First-principles data

In experiments on unstrained LiPdGa2 (Fm-3m), the volume is 13.87 Å³/atom (diffraction).
Q: What does DFT-PBEsol give for LiPdGa2 (space group Fm-3m) (+1.6% biaxial strain in the (001) plane)?
A: The volume per atom is 14.3 Å3/atom.

Task: estimate the PET-MAD-S 1.6 (machine-learned potential) result for ordered Hf0.25Zr0.375Ti0.375Si (space group Pmm2) (pressure: 9 GPa) (remark: doubtful: it relaxed to a cell whose proportions differ from the given one's by over 8%).
Answer: volume per atom 15.7 Å3/atom

When Pd2Si (P-62m) is measured, the volume is 13.94 Å³/atom (diffraction).
Task: estimate the AM05 result for palladium silicide (Pd2Si) (space group P63/mmc).
Answer: volume per atom 13.7 Å3/atom

Task: estimate the DFT-r2SCAN result for K2AgSbI6 (space group Fm-3m).
Answer: volume per atom 42.6 Å3/atom

Q: What does GFN1-xTB (tight binding) give for GeSi5 (space group C2/m) ((100) plane strained biaxially by +1.2%)?
A: The volume per atom is 22.7 Å3/atom.

Task: estimate the MACE-MPA-0 (machine-learned potential) result for BaSrZr2O6 (space group Amm2) (-0.75% uniaxial strain along [010]).
Answer: volume per atom 15.1 Å3/atom

Q: What does DFT-PBEsol give for Co3Ge2SiTi3 (space group P-6) (pressure: 4 GPa)?
A: The volume per atom is 12.8 Å3/atom.

Q: What does PET-OMat-S (machine-learned potential) give for ordered AlP0.5As0.5 (space group P3m1)?
A: The volume per atom is 22.2 Å3/atom.

Task: estimate the DFT-PBE result for ordered Hg0.5Cd0.5CO3 (space group R-3) ((0001) plane strained biaxially by +4.5%).
Answer: volume per atom 12.8 Å3/atom

Measurements on N2SZr2 (P63/mmc) find a volume of 14.47 Å³/atom (diffraction).
Task: estimate the PET-MAD-S 1.6 (machine-learned potential) result for beta-N2SZr2.
Answer: volume per atom 14.6 Å3/atom

Task: estimate the PET-MAD-S 1.6+D3(BJ) (machine-learned potential) result for Al2GaN7Sc4 (space group I4mm) ((110) plane strained biaxially by +2.25%).
Answer: volume per atom 10.5 Å3/atom

Task: estimate the PET-OMat-S (machine-learned potential) result for HfN3Ti2 (space group C2/m) ((001) plane strained biaxially by +1.5%).
Answer: volume per atom 10.6 Å3/atom

Q: What does SevenNet-l3i5+D3(BJ) (machine-learned potential) give for AlAsO3 (space group R3m) (pressure: 6 GPa)?
A: The volume per atom is 10.8 Å3/atom.

Experiment gives RbGeI3 (Pm-3m) a volume of 43.07 Å³/atom (diffraction).
Task: estimate the DFT-PBEsol result for RbGeI3 (space group Pm-3m).
Answer: volume per atom 39.2 Å3/atom

Task: estimate the SevenNet-0 (machine-learned potential) result for Al6BaHfNi4 (space group P6/mmm) ((0001) plane strained biaxially by -2.4%).
Answer: volume per atom 15.8 Å3/atom

Task: estimate the PET-OMat-S (machine-learned potential) result for Pt2Ni3Cu5 (space group C2/m) (-3% uniaxial strain along [100]).
Answer: volume per atom 12.2 Å3/atom